DFT results

PBEsol run on CrTaO4 (chromium tantalate) in #109, (001) plane strained biaxially by +2% finished: calculated band gap = 0.8 eV [experiment: unstrained CrTaO4 (alloy, P42/mnm): band gap 2.82 eV (UV-vis diffuse reflectance)]
HSE06@PBE run on K3Cl2Br in #139, uniaxial ε_[110] = +3%, ε⊥ = 0 finished: calculated band gap = 5.9 eV
TPSS run on TeSO6 in #148, under an applied pressure of 1.5 GPa finished: calculated band gap = 1.4 eV
PBE+D3(BJ) run on orthorhombic tridymite (silica) in #20, under uniaxial strain of -1% in the [100] direction finished: calculated band gap = 5.5 eV [experiment: unstrained SiO2 (hexagonal, P3121): band gap 8.9 eV (direct)]
PBE0@PBE run on SnPtS4 in #12, (100) plane strained biaxially by +2% finished: calculated band gap = 1.5 eV
PBEsol run on Fe3Cu5 in P4mm finished: calculated band gap = 0.0 eV
PBE run on In2SeS, nanosheet finished: calculated band gap = 1.5 eV
r2SCAN run on alpha-nickel(II) sulfide in #194, (0001) plane strained biaxially by -2.4% finished: calculated band gap = 0.0 eV [experiment: unstrained NiS (hexagonal NiAs-type, low-temperature phase, P63/mmc): band gap 0.15 eV (single crystal, optical reflectivity)]
HSE06 run on InBNP in #156, (0001) plane strained biaxially by -2.4% finished: calculated band gap = 0.6 eV
HSE03 run on CuInSn2O6 in Pmm2, +2.4% uniaxial strain along [001] finished: calculated band gap = 0.0 eV
PBE0@PBE run on InGaS3 in C2/m, +1% biaxial strain in the (100) plane finished: calculated band gap = 2.2 eV [experiment: unstrained InGaS3 (P61): band gap 2.73 eV (imaging spectroscopic ellipsometry)]
r2SCAN run on LiSbSe2 in #141 finished: calculated band gap = 0.0 eV
r2SCAN+SOC run on rock-salt germanium selenide in #225 (remark: doubtful: so small a gap may close between the k-points) finished: calculated band gap = 0.0 eV [experiment: GeSe (Pnma): band gap 1.08 eV (indirect)]
HSE06@PBE run on HgZn3Te4 in Cm finished: calculated band gap = 1.5 eV
rev-vdW-DF2 run on W4PBr in #99 finished: calculated band gap = 0.0 eV
SCAN run on HfTi2IrSi4 in #6 finished: calculated band gap = 0.0 eV
PBE run on Cd2Hg2S2TeSe in #6, under uniaxial strain of +0.8% in the [001] direction finished: calculated band gap = 0.0 eV
PBE run on Cs2PbSnBr6 in #123, under uniaxial strain of +2.4% in the [100] direction finished: calculated band gap = 1.0 eV
r2SCAN run on Cd3Hg3S5Se in #156, (0001) plane strained biaxially by -2% finished: calculated band gap = 0.3 eV
revTPSS run on MoSeTe in Pm finished: calculated band gap = 0.7 eV
PBEsol run on half-Heusler titanium cobalt antimonide, under an applied pressure of 4 GPa finished: calculated band gap = 1.1 eV
HSE06 run on BaTiO2S in #6, under uniaxial strain of -2.4% in the [010] direction finished: calculated band gap = 2.8 eV
WC run on ScInO3 in #194, under an applied pressure of 9 GPa finished: calculated band gap = 2.1 eV
PBEsol run on Co6Ag in #164 finished: calculated band gap = 0.0 eV
GW (G0W0@PBEsol) run on NaBiS2 in R-3m, -1.5% biaxial strain in the (0001) plane finished: calculated band gap = 2.2 eV [experiment: NaBiS2 (alloy, Fm-3m): band gap 1.4 eV (nanostructure, optical absorption)]
PW91 run on YInAl2O6 in R32 finished: calculated band gap = 2.2 eV
LDA (VWN) run on NbMoS4 in #164, (0001) plane strained biaxially by +1.6% finished: calculated band gap = 0.0 eV
revPBE run on Sr2ZrTiO6 in #123 finished: calculated band gap = 1.8 eV
HSE06@PBE run on CsCl-type cesium bromide, constrained to the CsAu lattice finished: calculated band gap = 5.6 eV [experiment: unstrained CsBr (Pm-3m): band gap 7.3 eV]
PBEsol run on Ni2PCl in #115, biaxially strained by +3% in the (001) plane, cell otherwise fixed finished: calculated band gap = 0.0 eV
HSE06 run on RbNaO in #129 finished: calculated band gap = 2.0 eV
PBE0@PBE run on CdZnTe2 in #115, (110) plane strained biaxially by -2.4% finished: calculated band gap = 2.4 eV